## RuCd8Hg2LiS12 (P1, no. 1)
r2SCAN+rVV10 results
max. atomic moment: 0.50 μB
saturation magnetisation μ_0M_s: 0.00 T
E(lowest non-FM order) − E(FM): -10 meV per magnetic atom

## TcPbO3 (C2221, no. 20)
DFT (r2SCAN) results
max. atomic moment: 1.40 μB
saturation magnetisation μ_0M_s: 0.00 T
E(lowest non-FM order) − E(FM): -187 meV per magnetic atom

## Ru2Ba3O7 (I4/mmm, no. 139)
DFT (r2SCAN) results
remark: the magnetic order is undecided
max. atomic moment: 1.14 μB
saturation magnetisation μ_0M_s: 0.28 T
magnitude of the spin polarization at the Fermi level: 77 %
E(lowest non-FM order) − E(FM): 1 meV per magnetic atom

## IrCo5 (R3m, no. 160)
DFT (r2SCAN) results
max. atomic moment: 2.02 μB
saturation magnetisation μ_0M_s: 0.00 T
magnitude of the spin polarization at the Fermi level: 0.00 %
E(lowest non-FM order) − E(FM): -4 meV per magnetic atom

## BiNiMn4Te (Ima2, no. 46)
DFT (r2SCAN) results
max. atomic moment: 3.92 μB
saturation magnetisation μ_0M_s: 1.45 T
magnitude of the spin polarization at the Fermi level: 93 %
E(lowest non-FM order) − E(FM): 28.9 meV per magnetic atom

## zinc-blende MnN (F-43m)
OFR2 results
max. atomic moment: 1.63 μB
saturation magnetisation μ_0M_s: 0.00 T
magnitude of the spin polarization at the Fermi level: 0.00 %
E(lowest non-FM order) − E(FM): -53 meV per magnetic atom
experimental value: MnN (θ, tetragonally distorted rocksalt, I4/mmm): ordered moment = 3.3 μB (for Mn, 298 K, neutron powder diffraction)

## TiHg3 (Cmcm)
DFT (r2SCAN) results
max. atomic moment: 1.21 μB
saturation magnetisation μ_0M_s: 0.00 T
magnitude of the spin polarization at the Fermi level: 0.00 %
E(lowest non-FM order) − E(FM): -10.5 meV per magnetic atom

## Mg12Ni23VO36 (Amm2)
r2SCAN+U results
remark: the magnetic order is undecided
max. atomic moment: 2.22 μB
saturation magnetisation μ_0M_s: 0.02 T
E(lowest non-FM order) − E(FM): -70 meV per magnetic atom

## CoTiSb (Pnma, no. 62)
DFT (r2SCAN) results
max. atomic moment: 0.97 μB
saturation magnetisation μ_0M_s: 0.00 T
magnitude of the spin polarization at the Fermi level: 0.00 %
E(lowest non-FM order) − E(FM): -7 meV per magnetic atom

## Li16Ni4SiO32P7 (P1, no. 1)
r2SCAN+U results
remark: the magnetic order is undecided
max. atomic moment: 1.93 μB
saturation magnetisation μ_0M_s: 0.16 T
E(lowest non-FM order) − E(FM): 0.0 meV per magnetic atom

## In13Ni9Co6Cs2Sb4 (R-3m, no. 166)
r2SCAN+rVV10 results
remark: the magnetic order is undecided
max. atomic moment: 1.24 μB
saturation magnetisation μ_0M_s: 0.12 T
magnitude of the spin polarization at the Fermi level: 16 %
E(lowest non-FM order) − E(FM): 0.0 meV per magnetic atom

## Ni2SiO4 (Imma)
r2SCAN+U results
remark: the magnetic order is undecided
max. atomic moment: 1.71 μB
saturation magnetisation μ_0M_s: 0.00 T
E(lowest non-FM order) − E(FM): -18 meV per magnetic atom
experimental value: Ni2SiO4 (Pnma): ordered moment = 2.03 μB (for Ni, 2 K, neutron powder diffraction)

## Au2Gd5Cs2As5 (I4/mmm, no. 139)
DFT (r2SCAN) results
remark: the magnetic order is undecided
max. atomic moment: 7.04 μB
saturation magnetisation μ_0M_s: 0.00 T
magnitude of the spin polarization at the Fermi level: 0.00 %
E(lowest non-FM order) − E(FM): -5 meV per magnetic atom

## Ni5Ga2O8 (Immm)
hybrid DFT (HSE06) results
remark: the magnetic order is undecided
max. atomic moment: 1.73 μB
saturation magnetisation μ_0M_s: 0.16 T
E(lowest non-FM order) − E(FM): -86 meV per magnetic atom

## CoYC2 (P41, no. 76)
DFT (r2SCAN) results
remark: the magnetic order is undecided
max. atomic moment: 0.30 μB
saturation magnetisation μ_0M_s: 0.00 T
E(lowest non-FM order) − E(FM): -3 meV per magnetic atom

## AlCo3Fe2 (P4/nmm, no. 129)
DFT (r2SCAN) results
max. atomic moment: 3.03 μB
saturation magnetisation μ_0M_s: 1.70 T
magnitude of the spin polarization at the Fermi level: 100 %
E(lowest non-FM order) − E(FM): 164 meV per magnetic atom

## ReMnO5 (P21/c, no. 14)
DFT (r2SCAN) results
max. atomic moment: 3.11 μB
saturation magnetisation μ_0M_s: 0.00 T
E(lowest non-FM order) − E(FM): -38 meV per magnetic atom

## Ga2Co6N (I4/mmm, no. 139)
DFT (r2SCAN) results
max. atomic moment: 1.42 μB
saturation magnetisation μ_0M_s: 0.00 T
magnitude of the spin polarization at the Fermi level: 0.00 %
E(lowest non-FM order) − E(FM): -29 meV per magnetic atom

## Cu2NiTcO4 (P-1)
r2SCAN+U results
max. atomic moment: 1.66 μB
saturation magnetisation μ_0M_s: 0.00 T
E(lowest non-FM order) − E(FM): -100 meV per magnetic atom

## Pd13Fe (C2/m, no. 12)
DFT (r2SCAN) results
max. atomic moment: 3.54 μB
saturation magnetisation μ_0M_s: 0.44 T
magnitude of the spin polarization at the Fermi level: 63 %
E(lowest non-FM order) − E(FM): 129 meV per magnetic atom

## Zn2FeRu(P2O7)2 (P-1)
r2SCAN+rVV10 results
remark: the magnetic order is undecided
max. atomic moment: 3.45 μB
saturation magnetisation μ_0M_s: 0.19 T
E(lowest non-FM order) − E(FM): 0.0 meV per magnetic atom

## Al2La5CsN2 (P4/mmm, no. 123)
DFT (r2SCAN) results
remark: the magnetic order is undecided
max. atomic moment: 0.11 μB
saturation magnetisation μ_0M_s: 0.02 T
magnitude of the spin polarization at the Fermi level: 4 %

## Mn2Nd2Ca2O9 (P21/c, no. 14)
hybrid DFT (HSE06) results
remark: 4f moments left out
max. atomic moment: 2.55 μB
saturation magnetisation μ_0M_s: 0.00 T
E(lowest non-FM order) − E(FM): -9 meV per magnetic atom

## NbCeBa2N4 (P4/nmm, no. 129)
DFT (r2SCAN) results
max. atomic moment: 0.47 μB
saturation magnetisation μ_0M_s: 0.00 T
magnitude of the spin polarization at the Fermi level: 0.00 %
E(lowest non-FM order) − E(FM): -9 meV per magnetic atom